First-principles data

DFT (PBE) run on Sr2MnFeO6 (space group P4/mmm), +0.75% shear strain between [110] and [001] finished: D(E) averaged from about 0.2 eV below to about 0.2 eV above EF = 0.150 states/eV per atom, spin polarisation in the vicinity of the Fermi level = 18.32 %, maximum spin magnetic moment on a single atom = 3.423 μB
DFT (PBE) run on HgMnSTe (space group #123), at 1.5 GPa finished: a-axis length = 4.023 Å, c = 5.773 Å, ρ_calc = 7.378 g/cm³, avg. NN distance rNN = 2.845 Å, mean bond length between the Mn site and its 6 nearest neighbours = 2.859 Å
PET-OMAD-S (machine-learned potential) run on In3GaSbAs3 (space group #6) finished: compression modulus = 50 GPa
DFT (PBEsol) run on cubic perovskite MgTiO3, at 8 GPa finished: theoretical lowest direct bandgap = 2.375 eV; vs experiment: MgTiO3 (geikielite, R-3) at ambient pressure: band gap = 3.7 eV
PW91 run on rhombohedral Al4C3 (space group R-3m), +3% biaxial strain in the (0001) plane, other dimensions held finished: theoretical energy gap = 1.30 eV; vs experiment: unstrained Al4C3 (R-3m): band gap = 2.3 eV (single crystal, optical absorption)
DFT (PBEsol) run on TiNb2MoC2 (space group #8) finished: shortest Ti nearest-neighbour distance = 2.134 Å, longest Ti bond length in the first coordination shell = 2.147 Å
DFT (PBEsol) run on ordered InP0.5As0.5 (space group #115), uniaxially strained by +4.5% along [001] finished: ΔE vs. the undeformed cell = 8.838 meV/atom, σ (uniaxial, tension positive) = 2.497 GPa
PBE+U run on EuZn3Sn8 (space group #141) finished: total magnetic moment per atom = 0.00 μB per atom
DFT (PBEsol) run on La2CoIn8 (space group #123) finished: mean atomic volume = 23.8 Å3/atom
PET-OMAD-S (machine-learned potential) run on CuTaTe3 (space group #38) finished: lowest zone-center optical phonon frequency (negative if imaginary) = 49.18 1/cm
HSE06@PBE run on rock-salt KCl finished: theoretical energy gap = 6.48 eV; vs experiment: band gap = 8.4 eV (direct)
DFT (PBE) run on H2PbFe2As2O10 (space group C2/m) finished: a-axis length = 9.344 Å, cell length b = 6.256 Å, c = 7.727 Å, ρ_calc = 5.115 g/cm³, avg. NN distance rNN = 1.633 Å, angle between the a and c axes of the conventional cell = 115.0 degrees; vs experiment: a = 9.066, b = 6.286, c = 7.564 Å (X-ray structure refinement, on the paper's own axes); H2PbFe2As2O10 (carminite, Cccm): density = 5.22 g/cm³ (natural mineral, Western Australia)